When MgSnSeTe (space group P63mc) is calculated with LC-ωPBE, the theoretical min. direct gap is 5.681 eV.
When C7H3ClN2O2 (space group P-1) (1.5 GPa) is calculated with DSH, the theoretical min. direct gap is 5.253 eV.
When C6H9N5Pd (space group P-1) (8 GPa) is calculated with DD-r2SCANH, the theoretical min. direct gap is 5.438 eV.
When Ba2MgS2Br2 (space group I4/mmm) (+3.6% biaxial strain in the (001) plane) is calculated with WC, the theoretical min. direct gap is 2.870 eV.
When PbCdRb2Te4 (space group I-42m) (lattice fixed to that of Rb2CdGeTe4) is calculated with DFT-r2SCAN, the theoretical min. direct gap is 0.594 eV.
When H8Zn3P2O12 (space group P2_1/c) is calculated with TPSSh, the theoretical min. direct gap is 5.535 eV.
When MgSnPbSe3 (space group P2_1/m) is calculated with DFT-HSE06, the theoretical min. direct gap is 1.633 eV.
We ran DFT-HSE06 on HgSrS2O8 (space group R-3) and found that its theoretical min. direct gap is 5.077 eV.
When ScHI2 (space group R3m) (+1.5% shear strain between [1-100] and [0001]) is calculated with rVV10, the theoretical min. direct gap is 2.257 eV.
When lithium tetraselenophosphate (space group Pmn2_1) is calculated with DFT-HSE06, the theoretical min. direct gap is 3.016 eV and the hole conductivity effective mass (directional harmonic mean) is 1.089 mₑ.
We ran GLLB-SC on C4H4O2 (space group P-1) (at 4 GPa) and found that its theoretical min. direct gap is 5.890 eV.
When rhombohedral boron nitride (+4.5% shear, axes [1-100] and [11-20]) is calculated with r2SCAN+rVV10, the theoretical min. direct gap is 5.319 eV. Experimentally, BN (hexagonal (layered), P63/mmc) has a smallest direct gap of 6.42 eV (film, 300 K, photocurrent excitation spectroscopy).
We ran mBJ on Sn4SO7 (space group R3) (+3% shear, axes [0001] and [1-100]) and found that its theoretical min. direct gap is 1.551 eV.
When orthorhombic acetic acid (C2H4O2) is calculated with HSE06+D3(BJ), the theoretical min. direct gap is 7.212 eV.
When Rb2Pb3Te5 (space group C2/m) (on the lattice of Rb2Ge3Te5) is calculated with HISS, the theoretical min. direct gap is 0.599 eV.
We ran DFT-HSE06 on Pb3Sb2O8 (space group C2/m) (-1.5% isotropic strain within the (001) plane) and found that its theoretical min. direct gap is 3.373 eV.
We ran HSEsol on magnesium aluminate (space group R3m) (-3.6% axial strain in the [11-20] direction) and found that its theoretical min. direct gap is 6.672 eV, its strain energy is 11.84 meV per atom and its uniaxial stress (tension positive) is -11.60 GPa.
We ran DFT-HSE06 on AuAg3O6 (space group P1) and found that its theoretical min. direct gap is 1.932 eV.
We ran evGW0@r2SCAN on GaMgF5 (space group C2/c) (-3.6% (100) biaxial strain, out-of-plane dimension fixed) and found that its theoretical min. direct gap is 10.92 eV.
We ran HSEsol on BaSc2Se4O12 (space group P-1) and found that its theoretical min. direct gap is 5.651 eV.
When Cd6S2SeTe3 (space group Cm) (+1% isotropic strain within the (001) plane) is calculated with DFT-HSE06, the theoretical min. direct gap is 1.281 eV.
When CoSeCl (space group C2/m) is calculated with DFT (LDA), the theoretical min. direct gap is 0.452 eV.
We ran BLYP on InAuGeSe2S2 (space group C2) and found that its theoretical min. direct gap is 0.789 eV.
When ordered Ba0.5Sr0.5GaCl5 (space group Imm2) is calculated with DFT-HSE06, the theoretical min. direct gap is 3.802 eV.
We ran MVS on HgK2SiTe4 (space group I-42m) and found that its theoretical min. direct gap is 1.685 eV.
We ran RS-DDH on C16H6Cl2N4 (space group P2_1/c) (4 GPa) and found that its theoretical min. direct gap is 2.561 eV.
We ran DD-r2SCANH on ordered Ge1.5Si1.5N4 (space group R3) and found that its theoretical min. direct gap is 5.310 eV.
When Nb3TeI7 (space group P3m1) (-1.6% uniaxial strain along [11-20]) is calculated with r2SCANh, the theoretical min. direct gap is 1.145 eV.
When Cd2UO5 (space group C2/c) (+1% isotropic strain within the (001) plane) is calculated with HISS+SOC, the theoretical min. direct gap is 4.506 eV and the hole conductivity effective mass (directional harmonic mean) is 2.513 mₑ.
We ran DFT (LDA) on PtN2O2 (space group R-3m) (-2.4% axial strain in the [1-100] direction) and found that its theoretical min. direct gap is 2.072 eV.
When HfGeO4 (space group I41/a) (+4.5% shear strain between [110] and [001]) is calculated with DFT-PBEsol, the theoretical min. direct gap is 4.142 eV.
When InAlTe2 (space group Cm) is calculated with GAM (remark: doubtful: it relaxed to a cell whose proportions differ from the given one's by over 8%), the theoretical min. direct gap is 1.278 eV.